Simulation summary

| Compound | Space group | System | Method | Remark | Result | measured |
|---|---|---|---|---|---|---|
| In$_{3}$AsSb$_{2}$ | P3m1 | +1% biaxial strain parallel to (0001) | GGA-PBEsol | - | strain normal to the (0001) plane -0.625 % | - |
| In$_{2}$Al$_{2}$NAs$_{3}$ | Pm | uniaxial strain ∥ [100]: +2.4%, transverse dimensions constant | SevenNet-0 (machine-learned potential) | - | energy relative to the unstrained cell 2.865 meV/atom; uniaxial stress, positive in tension 1.751 GPa | - |
| ordered Ta$_{0.5}$Nb$_{0.5}$C | P-6m2 | pressure: 10 GPa | GGA-PBE | - | density of states within about 0.2 eV of the Fermi level 0.432 states/eV per atom; mean Fermi velocity 6.088 10⁵ m/s | - |
| CuAuSn$_{8}$ | C222 | - | MACE-MPA-0 (machine-learned potential) | - | lowest optical phonon at the zone centre (negative if imaginary) 19.41 cm⁻¹ | - |
| carbon | Fd-3m | (001) plane strained biaxially by +3.6%, remaining dimensions unchanged | vdW-DF-cx | - | energy relative to the unstrained cell 48.96 meV/atom; mean in-plane stress, positive in tension 36.88 GPa | - |
| platinum monosilicide | Pm-3m | - | LDA | - | volume 14.0 Å³/atom | PtSi (Pnma): volume 14.79 Å³/atom (diffraction) |
| RuNiGaAl | P4mm | -1% biaxial strain in the (001) plane | GGA-PBEsol | - | lattice constant a 2.957 Å; lattice constant c 5.705 Å; density 8.539 g/cm³; mean distance to the nearest neighbour 2.520 Å; shortest distance from Ni to its first shell of neighbours 2.507 Å; longest distance from Ni to its first shell of neighbours 2.957 Å | - |
| InBN$_{2}$ | R-3m | - | GGA-PBEsol | - | energy of formation 0.75 eV/atom | - |
| AlVTe4 | I-4 | - | PET-OMat-S (machine-learned potential) | - | elastic constant C44 9.16 GPa | - |
| Bi$_{2}$RuFeO$_{6}$ | C2/m | - | AM05 | - | density of states within about 0.2 eV of the Fermi level 0.598 states/eV per atom; spin polarisation near the Fermi level -33.13 %; largest spin moment on one atom 3.195 μB | - |
| Ga$_{2}$Al$_{5}$As$_{7}$ | C2 | ordering with C2 symmetry, 52% of pairs unlike | GGA-PBEsol | - | calculated smallest direct gap 1.450 eV | - |
| K2BiSbF12 | Cmmm | +3% uniaxial strain along [100] | HSEsol | - | calculated smallest direct gap 5.289 eV | - |
| CaS2 | I4/mmm | - | r²SCAN | - | energy of formation -1.46 eV/atom | - |
| cubic diantimony trioxide | - | +1% biaxial strain parallel to (001) | LDA | doubtful | hole mass (harmonic mean over directions) 1.823 m_e | - |
| sulphur | Pbam | -1% [001] uniaxial strain | PBE+D3(BJ) | - | lattice constant c 2.501 Å; density 2.603 g/cm³; mean distance to the nearest neighbour 2.007 Å; shortest distance from S to its first shell of neighbours 2.007 Å; longest distance from S to its first shell of neighbours 2.007 Å; mean transverse strain 0.087 % | unstrained S (S8 molecular solid, Fddd): density 2.07 g/cm³ (298 K) |
| In2GaSeS3 | P3m1 | +4.5% uniaxial strain along [11-20] | r2SCAN+D3(BJ) | - | lattice constant a 3.907 Å; lattice constant c 12.63 Å; density 4.558 g/cm³; mean distance to the nearest neighbour 2.462 Å; longest distance from S to its first shell of neighbours 2.731 Å; mean transverse strain -2.100 % | - |
| GaAgO2 | P63/mmc | on the lattice of ScAgO2 | r²SCAN | - | lowest optical phonon at the zone centre (negative if imaginary) 42.51 cm⁻¹; mean electronic relative permittivity 5.471; long-wavelength refractive index (mean over directions) 2.339 | - |
| NbSi$_{5}$C$_{3}$Ge$_{3}$ | P3m1 | +3.6% biaxial strain parallel to (0001) | GGA-PBE | - | density of states within about 0.4 eV of the Fermi level 0.275 states/eV per atom; energy relative to the unstrained cell 16.95 meV/atom; mean in-plane stress, positive in tension 5.166 GPa | - |
| InGaO$_{3}$ | P6$_{3}$/mmc | - | WC | - | volume 11.7 Å³/atom | volume 11.42 Å³/atom (diffraction) |
| ordered Mg$_{0.25}$Cd$_{0.5}$Zn$_{0.25}$Se | P3m1 | - | GGA-PBEsol | - | mean electron mass 0.09 m_e | - |
| ordered In$_{2}$S$_{2.5}$Se$_{0.5}$ | C2 | +1% [100] uniaxial strain | HSE06@PBE | doubtful: the step to a band edge, which was taken from another method's bands, may not hold here | calculated band gap 1.29 eV | - |
| α-lithium gallium oxide | - | - | MS2 | doubtful: it includes the strain energy of another functional's geometry | energy of formation -2.02 eV/atom | - |
| FeNiO$_{2}$ | C2/m | +0.5% [010] uniaxial strain | GGA-PBEsol | - | largest spin moment on one atom 3.310 μB; energy relative to the unstrained cell 0.136 meV/atom; uniaxial stress, positive in tension 0.642 GPa | - |
| BiSbSe3 | Cm | - | LDA | - | energy of formation -0.22 eV/atom | - |
| stannous oxide | Pmn2$_{1}$ | - | LDA | - | energy relative to the P4/nmm structure 104.4 meV/atom; shear modulus (Hill average) 15.16 GPa; Young's modulus (Hill average) 37.87 GPa; Poisson's ratio (Hill average) 0.249 | - |
| SnSb$_{2}$Te$_{4}$ | - | isolated sheet, isotropic in-plane strain of +0.75% | GLLB-SC | doubtful | hole mass (harmonic mean over directions) 0.186 m_e | - |
| Hf$_{5}$N$_{5}$O$_{2}$ | C2/m | -1% [010] uniaxial strain | GGA-PBEsol | - | volume 11.3 Å³/atom | - |
| YAl$_{3}$O$_{6}$ | R3 | - | MACE-MPA-0+D3(BJ) (machine-learned potential) | - | bulk modulus 193 GPa | - |
| α-GeSe | Pnma | -2.4% biaxial strain in the (100) plane, other dimensions held | GW (G₀W₀@PBE) | - | calculated band gap 0.32 eV | unstrained GeSe (Pnma): band gap 1.13 eV (single crystal, room-temperature absorption) |
| Cs$_{2}$PbO$_{3}$ | Cmcm | - | SCAN | - | calculated band gap 1.97 eV | - |
| HfTaTi$_{2}$Si$_{4}$ | Pmm2 | pressure: 3 GPa | GGA-PBE | - | density of states within about 0.2 eV of the Fermi level 0.582 states/eV per atom | - |
| α-potassium hydrogen fluoride | I4/mcm | +1.5% [110] uniaxial strain | GGA-PBEsol | - | static permittivity 6.2 | - |